Computed values

HSE06 predicts that orthorhombic Li3AlP2 (space group Ibam) (remark: without LO-TO splitting) has a highest zone-center phonon frequency of 521 cm-1.
HSE06 predicts that cubic BaSi2 (space group P4332) has a volume of 25.3 Å³/atom. When BaSi2 (P-3m1) is measured, the volume is 25.20 Å³/atom (diffraction).
r²SCAN predicts that monoclinic Pt2AgAu (space group P2/m) (remark: without LO-TO splitting) has a highest zone-center phonon frequency of 196 cm-1.
WC predicts that trigonal V4CP2N (space group P-3m1) has a calculated band gap of 0.00 eV.
r2SCAN+rVV10 predicts that tetragonal CuAlSe2 (space group P42/m) (under biaxial strain of +2.25% in the (001) plane, other dimensions fixed) has an energy relative to the unstrained cell of 2.847 meV/atom and a mean in-plane stress, positive in tension of 0.734 GPa.
PBEsol gives orthorhombic LiMgTlO3 (space group Imm2) a calculated smallest direct gap of 1.433 eV.
PBEsol gives rhombohedral Zn7S4Te3 (space group R3m) a bulk modulus of 62 GPa.
r²SCAN predicts that tetragonal ordered W0.5Mo0.5Ru (space group P4/mmm) has a formation energy of 0.08 eV/atom.
LDA predicts that Cd2Sn2S3Te (space group Amm2) has a volume of 23.1 Å³/atom.
LDA gives Hf2N2O (space group I4/mmm) a formation energy of -2.47 eV/atom.
PBE0 predicts that BaPdO3 (space group P63mc) has a calculated smallest direct gap of 4.265 eV.
r²SCAN predicts that orthorhombic CsAlSeS (space group Ama2) (ε_[001] = +0.5%, uniaxial) has a volume of 36.6 Å³/atom.